Simulation summary

1. AlZnCsF6 (P312, no. 149): PBEsol volume 16.8 Å^3/atom
2. ordered MgHf0.5Ti0.5N2 (P2/m, no. 10): r2SCAN volume 10.5 Å^3/atom
3. TaHf3S6TeSe (Cm, no. 8): HSE06+D3(BJ) volume 21.6 Å^3/atom
4. Pb2CuNi (P-3m1, no. 164): LDA volume 18.3 Å^3/atom
5. Cu2RuTi (P4/mmm, no. 123): OFR2 volume 12.8 Å^3/atom
6. NaBrF2 (P63/mmc, no. 194), at p = 16 GPa: PBEsol volume 13.7 Å^3/atom
7. Li2SrPbP2 (P-3m1): SevenNet-l3i5 (machine-learned potential) volume 21.2 Å^3/atom
8. ordered In0.25Ga0.75Te0.75S0.25 (P3m1, no. 156), biaxially strained by +2% in the (0001) plane: r2SCAN+D3(BJ) volume 30.3 Å^3/atom
9. NbO (Pm-3m, no. 221), biaxially strained by +3% in the (110) plane: r2SCAN volume 13.0 Å^3/atom; vs observed: unstrained NbO (Pm-3m): volume = 12.44 Å³/atom (diffraction)
10. MgTe (R3m, no. 160): r2SCAN volume 33.8 Å^3/atom; vs observed: MgTe (P63mc): volume = 32.42 Å³/atom (diffraction)
11. AlCu2Sc3 (P4/mmm, no. 123): r2SCAN volume 17.8 Å^3/atom
12. YHBrI (R3m): rVV10 volume 24.6 Å^3/atom
13. Fe2Sr3O5 (Immm, no. 71), at p = 2 GPa: PBEsol (remark: doubtful) volume 13.2 Å^3/atom
14. AlScSi (I41md, no. 109): PBEsol volume 18.0 Å^3/atom
15. In4NiCuCa2 (Amm2, no. 38): r2SCAN volume 21.7 Å^3/atom
16. SnIrTe4 (C2/m, no. 12), +1.5% strain applied along the [001] axis: LDA volume 27.0 Å^3/atom
17. ordered CaAuAgSi1.5Ge0.5 (C2, no. 5): PBEsol volume 18.8 Å^3/atom
18. Pd2Ti (Immm, no. 71): PBEsol volume 14.8 Å^3/atom
19. 3R delafossite CuYO2, biaxially strained by +1% in the (11-20) plane: vdW-DF3-opt1 volume 15.3 Å^3/atom
20. ordered Si0.125Ge0.875 (P-4m2, no. 115): LDA volume 22.2 Å^3/atom
21. IrRuMoO6 (P3m1, no. 156), biaxially strained by -1% in the (0001) plane: HSE06 volume 9.4 Å^3/atom
22. AlBN2 (P-4m2): TPSS volume 8.1 Å^3/atom
23. AgLu2C (R-3m, no. 166): HSE06 volume 19.8 Å^3/atom
24. Sr2Au2SSeF2 (P4mm): r2SCAN volume 19.3 Å^3/atom
25. AgNaS (F-43m, no. 216): r2SCAN volume 20.5 Å^3/atom
26. ordered Hf0.5Zr0.5PtSe2Te2 (Cm, no. 8): HSE06+D3(BJ) volume 23.6 Å^3/atom
27. ordered LiNaSe0.5Te0.5 (P4mm, no. 99): r2SCAN volume 24.2 Å^3/atom
28. δ-SnAu: OFR2 volume 22.5 Å^3/atom; vs observed: volume = 22.35 Å³/atom (diffraction)
29. ordered Mg0.75Zn0.25Te (P-43m, no. 215): PBEsol volume 32.0 Å^3/atom
30. orthorhombic YLaO3, biaxially strained by -1.2% in the (001) plane: PBEsol volume 14.7 Å^3/atom
31. ordered Cs0.5K0.5LiSnS2 (Cm, no. 8): PBE0 volume 29.2 Å^3/atom
32. SrBa2S3 (P-3m1, no. 164): HSE06 volume 31.0 Å^3/atom